DFT results

O48PdSi16Ti7 [No. 3] by r²SCANh → heat of formation -3.00 eV atom⁻¹
LaLuSe3(013) surface [No. 62] by r²SCAN+rVV10 → γ_surf 0.78 J m-2
Li4CuB4 [P-3m1] by r²SCAN+rVV10 → magnetization M 0.00 Bohr magnetons per atom
Mg5O4Te [Cmcm], (170) surface by r2SCAN (remark: perhaps lowered by a distortion) → γ_surf 0.59 J m-2
gadolinium pyrosilicate [No. 14] by HSE06 → calculated band gap 6.44 eV
Ag2RuTi2(001) surface [No. 139], slab: large by RPBE → DFT (RPBE) adsorption energy for H* 0.32 eV, RPBE Ead(CO) -0.04 eV, RPBE-calculated ΔE_ads(H) − ΔE_ads(CO) 0.36 eV
InSe [Pnnm] by r2SCAN → magnetization M 0.00 Bohr magnetons per atom
AgLiO4SiZn [No. 7] by HSE06 → calculated direct band gap 3.70 eV, calculated electronic band gap Eg with SOC included 3.08 eV
BaNi4O16SrV4(100) surface [No. 120] by r²SCAN+U (remark: may be polar) → γ_surf 1.15 J m-2
Ba2GaRh [No. 160] by r²SCAN+rVV10 → B0 20 GPa
Cl10Na9Tl [No. 65] by r²SCAN+rVV10 → heat of formation -2.01 eV atom⁻¹
N31Ti24 [No. 12] by r2SCAN → mean atomic volume 10.6 Å³/atom
ClScSe [No. 59], V_{Cl} defect by the study of a defect in HSE06 (with r²SCAN+rVV10's lattice and size correction) → donor level below the CBM (HSE06) 0.33 eV, distance of the deepest anion-vacancy transition level from the closest band edge in HSE06 0.33 eV
F12InRb3Zn4 [No. 229] by r²SCAN+rVV10 → heat of formation -2.72 eV atom⁻¹
BiNi2Y5(105) surface [No. 140], non-spin-polarized by r2SCAN → γ_surf 0.99 J m-2
Rb3Ac2AuS4 [R-3m] by HSE06 → calculated band gap 3.03 eV
SbTe3 [Cmcm], (021) surface by r²SCAN+D4 (remark: perhaps lowered by a distortion) → γ_surf 0.12 J m-2
Ca2Lu2O9Si2 [No. 14] by an estimate of Ce³⁺'s light (PBEsol ΔSCF and a learned potential's force constants, scaled to measurement) → estimated Eem (Ce³⁺, 5d→4f) 3.49 eV
KHC2O [P1] by r²SCAN+rVV10 → heat of formation -0.84 eV atom⁻¹
LaTaSiO6 [P312] by r2SCAN → magnetization M 0.00 Bohr magnetons per atom
O7Pt2Y2 [No. 227] by HSE06 → calculated direct band gap 3.61 eV, calculated electronic band gap Eg with SOC included 3.08 eV
SmFe2Si2 [I4/mmm] by PBEsol → B0 148 GPa
IrPt3Ge4 [P21/m], slab: large by RPBE (remark: −0.30 eV on another face) → DFT (RPBE) adsorption energy for S* -0.55 eV
Al2AsBeInSe3Te [No. 1] by r2SCAN → magnetization M 0.00 Bohr magnetons per atom
HfO4Rb2 [No. 15] by PBE0 → magnetization M 0.00 Bohr magnetons per atom
Al4Cd2Cr6Te15 [No. 157] by r²SCAN+rVV10 → density 5.44 g/cc, decomposition energy ΔEd (compound minus competing phases) 29 meV atom⁻¹, atomization energy per atom 3.35 eV atom⁻¹, N(EF) 0.26 per eV per atom
BiRhSb [No. 14] by rev-vdW-DF2 → calculated band gap 0.00 eV
Co2GeTa(101) surface [No. 139] by r2SCAN → γ_surf 1.95 J m-2
C17Ta36 [No. 164], non-spin-polarized by r2SCAN → mean atomic volume 14.0 Å³/atom
O20S3Te6 [No. 6] by r²SCAN+D4 → B0 32 GPa
RbLiSn2 [C2/c] by r²SCAN+rVV10 → density 4.10 g/cc, decomposition energy ΔEd (compound minus competing phases) 102 meV atom⁻¹, atomization energy per atom 2.62 eV atom⁻¹
BHf2Te [No. 194] by r2SCAN → heat of formation -0.86 eV atom⁻¹